Computed values

ZrI₄ (#215), (001) in-plane biaxial strain of -2% / LDA / mean atomic volume 40.9 Å³/atom
NiNbS₄ (#187), (0001) in-plane biaxial strain of -1.2% / vdW-DF-cx / mean atomic volume 17.3 Å³/atom
Hf₂TiTaSi₄ (#25) / PBEsol / mean atomic volume 15.9 Å³/atom
HfZr₃S₈ (#115) / LDA / mean atomic volume 19.5 Å³/atom
SnCSi₆ (#111), (001) in-plane biaxial strain of -1% / PBE / mean atomic volume 18.8 Å³/atom
CdCoO₂ (#166), (112̄0) in-plane biaxial strain of -3.6% / PBEsol / mean atomic volume 10.8 Å³/atom
In₂PAs (#156) / MACE-MPA-0 (machine-learned potential) / mean atomic volume 28.1 Å³/atom
Au₂PdInSn₄ (#10) / rev-vdW-DF2 / mean atomic volume 24.9 Å³/atom
W₄GaS₈ (#216) / GFN1-xTB (tight binding) / mean atomic volume 17.9 Å³/atom
TiPd₂Hg (#225) / PET-OMAD-S (machine-learned potential) / mean atomic volume 16.0 Å³/atom
MoReTe₄ (#187) / rev-vdW-DF2 / mean atomic volume 25.5 Å³/atom
hexagonal NiSe, (112̄0) in-plane biaxial strain of +1% / PET-MAD-S 1.6 (machine-learned potential) / mean atomic volume 15.2 Å³/atom [measured: unstrained NiSe (P63/mmc): volume 15.55 Å³/atom (diffraction)]
MgLa4HgSe8 (I-4) / PBE+D3(BJ) / mean atomic volume 25.7 Å³/atom
NbMo₄ (#69) / PBE / mean atomic volume 16.2 Å³/atom
Mo2WS5Se (P3m1) / PBE+D3(BJ) / mean atomic volume 17.6 Å³/atom
Ni2CuSn (Ama2) / PBE / mean atomic volume 13.6 Å³/atom [measured: Ni2CuSn (Fm-3m): volume 13.05 Å³/atom (diffraction)]
HfO2 (P42/nmc), at 10 GPa / PBE / mean atomic volume 10.7 Å³/atom [measured: HfO2 (P21/c) at ambient pressure: volume 11.53 Å³/atom (diffraction)]
MnZnTe₂ (#160) / LDA (remark: not the ground state) / mean atomic volume 27.8 Å³/atom
half-Heusler YPdBi, +2% uniaxial strain parallel to [110] / r2SCAN / mean atomic volume 25.2 Å³/atom
Cu₃Co₃WO₈ (#166) / PBE+U / mean atomic volume 11.2 Å³/atom
GeScSbSe₄ (#119) / MACE-MPA-0 (machine-learned potential) / mean atomic volume 25.3 Å³/atom
L10 FePd (P4/mmm) / PBEsol / mean atomic volume 13.2 Å³/atom
Si₅C₃ (#215), (001) in-plane biaxial strain of +3% / PBEsol / mean atomic volume 12.9 Å³/atom
IrRhCo₂ (#8), +1% uniaxial strain parallel to [010] / PET-OMat-S (machine-learned potential) / mean atomic volume 12.7 Å³/atom